DFT results

With r²SCAN, of the electrons alone, at long wavelengths, we obtain for Tl₂PdCl₄ (P4/mmm, no. 123) a birefringence of 0.083 and a refractive index (RI) of 1.953.

With r²SCAN+rVV10, we obtain for GaTeI (Pnnm, no. 58) a lowest zone-center optical phonon frequency of -9 cm-1 and a highest phonon frequency at Γ with the non-analytical term correction of 236 cm-1.

With r2SCAN, we obtain for CsTa(PO₄)₂ (C2/m, no. 12) a theoretical density of 4.11 g/cm³, an E_compound − E_competing phases of -26 meV atom⁻¹ and a cohesive energy per atom of 5.87 eV/atom.

With PBEsol, we obtain for Na₂MgPdH₆ (Fm3̄m, no. 225) a calculated band gap Eg of 0.00 eV.

With r2SCAN, we obtain for RbNaMg₂F₆ (Cmc2₁, no. 36) an εs of 11.4.

With phonons alone in r²SCAN, at 300 K, we obtain for SrRuPF (P4/nmm, no. 129) an electron mean free path λ at 300 K (r2SCAN) of 16.4 nm.

With r²SCAN+rVV10, we obtain for LaRhBi (F-43m) (remark: the magnetic order is undecided) an E(lowest non-FM order) − E(FM) of 1 meV per magnetic atom.

With r²SCAN, of the electrons alone, at long wavelengths, we obtain for KNO₂ (Cm, no. 8) a birefringence of 0.227 and a refractive index (RI) of 1.453. Experiment gives KNO2 (R-3m) a refractive index of 1.4 (at 589 nm, along c).

With HSE06, we obtain for LiAlSiS₄ (I4̄, no. 82) a calculated smallest direct gap of 4.68 eV.

Calculations on Hf₂ZrGeO₈ (I4̄2m, no. 121) with HSE06 yield a calculated smallest direct gap of 6.08 eV.

Calculations on LaNbO4 (I41/a) with PBE0 yield a calculated smallest direct gap of 6.67 eV and a theoretical density of 5.81 g/cm³. Experimentally, LaNbO4 (monoclinic fergusonite, C2/c) has a band gap of 4.35 eV (powder, UV-vis diffuse reflectance). Experimentally, LaNbO4 (monoclinic, C2/c) has a density of 5.906 g/cm³ (powder, X-ray density, XRD unit cell).

With r2SCAN, we obtain for alpha-SrUO₄ an electronic dielectric constant of 5.63, a lowest zone-center optical phonon frequency of 126 cm-1, a highest phonon frequency at Γ with the non-analytical term correction of 751 cm-1 and a mean infrared-active phonon frequency of 257 cm-1.

With HSE06, we obtain for Ca3CdBr8 (R-3m) a calculated smallest direct gap of 4.28 eV.

Calculations on LiCoTe₂ (P3̄m1, no. 164) with PBE yield a magnetization M of 0.00 μB/atom.

With r²SCAN+rVV10, we obtain for CdPo (Fm3̄m, no. 225) a theoretical density of 8.94 g/cm³, an E_compound − E_competing phases of 83 meV atom⁻¹, a cohesive energy per atom of 2.11 eV/atom and a DOS(EF) of 0.53 per eV per atom. Measurements on CdPo (sphalerite, F-43m) find a density of 7.2 g/cm³.

Calculations on Ga2O3 (Cc) with HSE06 yield a calculated band gap Eg of 4.05 eV. In experiments on Ga2O3 (monoclinic, C2/m), the band gap is 4.9 eV.

Calculations on WRe₄N (P3m1, no. 156) with r2SCAN yield a cell volume per atom of 13.3 Å3/atom.

With r2SCAN, we obtain for LuBO₃ (P6₃/mmc, no. 194) a formation energy from the elements of -3.17 eV/atom.

Calculations on gamma-ZrNiH₃ with r2SCAN yield a frequency of the lowest-lying optical mode of 99 cm-1, a highest Γ-point phonon frequency without LO–TO splitting of 1374 cm-1 and a frequency ω for in-phase motion of hydrogen and its periodic copies of 1101 cm-1.

With PBEsol, we obtain for LiAcSb₂Se (P4/nmm, no. 129) a formation energy from the elements of -1.08 eV/atom.

With r2SCAN, we obtain for CdZnTe₂ (P4̄m2, no. 115) a formation energy from the elements of -0.56 eV/atom.

With r²SCAN, of the electrons alone, we obtain for La₂O₂(SO₄) (C2/c, no. 15) a birefringence of 0.073 and a refractive index (RI) of 1.894.

With HSE06, we obtain for RbMgAs (P4/nmm, no. 129) a calculated smallest direct gap of 1.85 eV.

Calculations on Pd₃TlPbS₂ (R3̄m, no. 166) with r2SCAN yield a theoretical density of 9.16 g/cm³, an E_compound − E_competing phases of 17 meV atom⁻¹, a cohesive energy per atom of 3.74 eV/atom and a DOS(EF) of 0.61 per eV per atom.

With HSE06, we obtain for Lu2(NO2)Cl5 (P1) a calculated smallest direct gap of 4.66 eV.

With the Bethe-Salpeter equation (on r²SCAN's bands), we obtain for P₈O₁₇ (Pm, no. 6) (gap: G0W0) a BSE-calculated electron–hole binding energy of the lowest-lying spin-singlet exciton of 1.908 eV, a splitting between the lowest singlet and the first non-dark singlet of 0.000 meV and a singlet–triplet energy gap ΔEST of 984.0 meV.

With HSE06, we obtain for CsCrSbO₆ (P2₁/m, no. 11) a calculated smallest direct gap of 3.55 eV.

With r2SCAN, we obtain for ZnTi₃N₂ (P6₃/mmc, no. 194) a cell volume per atom of 11.9 Å3/atom.

Calculations on Mg3CuZn5 (P-3m1) with r2SCAN yield a formation energy from the elements of -0.19 eV/atom.

With r2SCAN, we obtain for Li3IrB2C2 (R-3m) a cell volume per atom of 9.0 Å3/atom.

With r2SCAN, we obtain for Cs₄AuSb (Cmcm, no. 63) a formation energy from the elements of -0.45 eV/atom.

Calculations on YTcB₂ (Pnma, no. 62) with PBEsol yield an average linear CTE at 300 K from full quasi-harmonic PBEsol calculations of 6.5 10⁻⁶/K and a degree of compensation of positive thermal expansion by NTE modes at T = 300 K, calculated with PBEsol of 0.0 %.